Calculated properties

MACE-MPA-0+D3(BJ) (machine-learned potential) predicts that HfTiSn3S5Se5 [#156] (-2.25% biaxial strain in the (0001) plane) has a strain energy of 11.28 meV atom⁻¹ and a mean in-plane stress σ_∥ (positive = tensile) of -3.665 GPa.
GFN1-xTB (tight binding) gives SnGe3 [#164] (remark: without LO-TO splitting) a maximum zone-center phonon frequency (no LO-TO splitting) of 245 1/cm.
DFT-PBEsol predicts that Ruddlesden–Popper Sr3Ti2O7 [I4/mmm] has a m_e* of 0.58 m0.
hybrid DFT (HSE06) gives a 2D sheet of antimony telluride an electron affinity χ of 4.3 eV.
DFT-PBEsol gives NbMo3N4 [#10] a cell volume per atom of 10 Å^3/atom.
DFT-PBEsol predicts that NbSi4C3Ge2 [#156] (at 6 GPa) has a cell volume per atom of 13 Å^3/atom.
DFT-PBE predicts that CuO2 [Fd-3m] has a mass per unit volume of 4.477 g/cc, a mean NN distance of 1.946 angstrom, a unit cell dimension a of 8.277 angstrom and a minimum Cu–neighbor distance d_min of 1.946 angstrom.
DFT-PBEsol gives Pb2Ag2CTe [#187] a density of states within about 0.2 eV of the Fermi energy of 0.286 states/eV per atom.
LDA (VWN) gives cubic CaZrO3 [Pm-3m] (remark: doubtful) a harmonic average of the effective mass of holes over crystal directions of 1.271 m0.
DFT-PBE gives Co3PtSi4 [R3] (+1% uniaxial strain along [0001]) a unit cell dimension a of 6.393 angstrom, a c of 8.039 angstrom, a mass per unit volume of 8.479 g/cc, a mean NN distance of 2.369 angstrom, a min. Pt–1NN distance of 2.433 angstrom and a longest Pt–X distance (X = first-shell neighbor) of 2.803 angstrom.
DFT-PBEsol predicts that InGaAsSb [#160] has a formation energy from the elements of -0.1 eV per atom.
DFT-PBE gives TiAs [P63/mmc] (-1.5% uniaxial strain along [1-100], other dimensions held) a density of states within about 0.2 eV of the Fermi energy of 0.451 states/eV per atom, a strain energy of 2.333 meV atom⁻¹ and an axial stress under uniaxial loading (tensile positive) of -2.823 GPa.
DFT-PBE predicts that cuprite cuprous oxide (+2.4% biaxial strain in the (111) plane) (remark: without LO-TO splitting) has a maximum zone-center phonon frequency (no LO-TO splitting) of 602 1/cm. As measured, unstrained Cu2O (cuprite, Pn-3m) has a highest zone-centre phonon of 605 cm⁻¹ (single crystal, infrared reflectance with Kramers-Kronig transformation).
r2SCAN+rVV10 gives AgPt [P-6m2] (remark: doubtful: it includes the strain energy of another functional's geometry) a formation energy from the elements of -0.1 eV per atom.
SevenNet-0 (machine-learned potential) gives CoNiAl2 [#123] a formation energy from the elements of -0.7 eV per atom.
LAK gives Y4GaSb [#166] (remark: doubtful: it includes the strain energy of another functional's geometry) a formation energy from the elements of -0.5 eV per atom.